{"formula": "Ta2IrCo3Ni2", "sg": "Cmmm", "xc": "r2SCAN", "compression modulus [GPa]": 259}
{"formula": "GaAl4N2P3", "sg": "R3m", "case": "+1.6% biaxial strain in the (10-10) plane", "xc": "BEEF-vdW", "strain-induced change in total energy [meV atom⁻¹]": 5.101, "mean in-plane stress (negative in compression) [GPa]": 3.063}
{"formula": "MoPtGa", "sg": "Cmmm", "xc": "HISS+SOC", "remark": "doubtful: it relaxed to a cell whose proportions differ from the given one's by over 8%", "calculated band-gap energy [eV]": 0.0}
{"formula": "Pt5NiSnSi2", "sg": "I-4m2", "xc": "PET-OMat-S (machine-learned potential)", "volume [Å³/atom]": 17}
{"formula": "Pt5AgSe", "sg": "P4/mmm", "xc": "PBEsol", "C33 [GPa]": 220.0, "C44 [GPa]": 52.72, "ν_VRH": 0.379, "polycrystalline longitudinal sound velocity [km/s]": 3.951, "transverse sound velocity vt of the polycrystalline aggregate [km/s]": 1.747, "Debye temperature ΘD from the average sound velocity [K]": 232.1}
{"formula": "C14H14Cl2ZnN2O", "sg": "P-1", "xc": "HSE06+D3", "volume [Å³/atom]": 11, "expt.": "volume 11.29 Å³/atom (293 K, diffraction)"}
{"formula": "ScAgZrSe4", "sg": "Imma", "xc": "r2SCAN", "hole eff. mass (directional harmonic avg.) [m0]": 0.311}
{"formula": "MgZnSiO4", "sg": "Cm", "xc": "r2SCAN", "mean distance between the silicon site and the 6 closest atoms [Å]": 1.830}
{"formula": "CdHg5S2Se4", "sg": "P1", "xc": "PBEsol", "volume [Å³/atom]": 28}
{"formula": "InSn", "sg": "P-6m2", "xc": "MACE-MPA-0 (machine-learned potential)", "volume [Å³/atom]": 28}
{"formula": "AgNaAl2Te4", "sg": "I-4", "xc": "SG4", "volume [Å³/atom]": 32}
{"formula": "FeNiPt2", "sg": "P-1", "xc": "PBEsol", "net spin moment [Bohr magnetons per atom]": 1.1}
{"formula": "silver(I) tricyanomethanide", "sg": "Ima2", "case": "+1.6% biaxial strain in the (010) plane", "xc": "HSE06+BSE", "exciton binding energy (lowest direct state) [eV]": 1.829, "photon energy of the first optically allowed exciton resonance [eV]": 4.037, "refractive index at 589 nm including excitonic effects": 2.068}
{"formula": "ordered Sr0.25Ca0.75HfSb2", "sg": "R-3m", "xc": "r2SCAN", "unit-cell parameter a [Å]": 8.456, "length of lattice vector c [Å]": 22.13, "crystallographic density Dx [g/cc]": 6.892, "mean NN distance [Å]": 2.990, "min. Sr–1NN distance [Å]": 3.220, "maximum first-shell bond length around strontium [Å]": 3.220}
{"formula": "MnPt2PdCo2", "sg": "P4mm", "xc": "SevenNet-l3i5 (machine-learned potential)", "compression modulus [GPa]": 216}
{"formula": "AlB2N2P", "sg": "P3m1", "xc": "r2SCAN", "formation energy [eV atom⁻¹]": -0.7}
{"formula": "FeSn2C6P6", "sg": "P-31m", "xc": "r2SCAN+rVV10", "compression modulus [GPa]": 28}
{"formula": "Mo8Co", "sg": "I4/mmm", "xc": "PET-OMat-S (machine-learned potential)", "C44 [GPa]": 73.13, "ν_VRH": 0.344, "polycrystalline longitudinal sound velocity [km/s]": 5.825, "transverse sound velocity vt of the polycrystalline aggregate [km/s]": 2.839, "Debye temperature ΘD from the average sound velocity [K]": 382.4}
{"formula": "MnCo2Pd8", "sg": "C2/m", "xc": "PBEsol", "volume [Å³/atom]": 14}
{"formula": "MnFe2CoNi2", "sg": "Pmmm", "case": "on the lattice of MnFe2PtNi2", "xc": "PBEsol", "spin polarization around the Fermi energy [%]": -48.31, "maximum spin magnetic moment on a single atom [Bohr magnetons]": 3.289}
{"formula": "C11H12FIN4O3", "sg": "P1", "case": "at 2 GPa", "xc": "rVV10", "remark": "doubtful: two programs disagree under rVV10", "average electron effective mass [m0]": 1.68}
{"formula": "Hf2Nb2B3", "sg": "C2/m", "case": "-1% biaxial strain in the (001) plane", "xc": "r2SCAN", "volume [Å³/atom]": 15}
{"formula": "ZrTi3Bi2P2", "sg": "P3m1", "xc": "LDA", "compression modulus [GPa]": 122}
{"formula": "ordered Hf0.2Zr0.8SeTe", "sg": "P3m1", "xc": "HSE06", "remark": "doubtful: it includes the strain energy of another functional's geometry", "formation energy [eV atom⁻¹]": -1.3}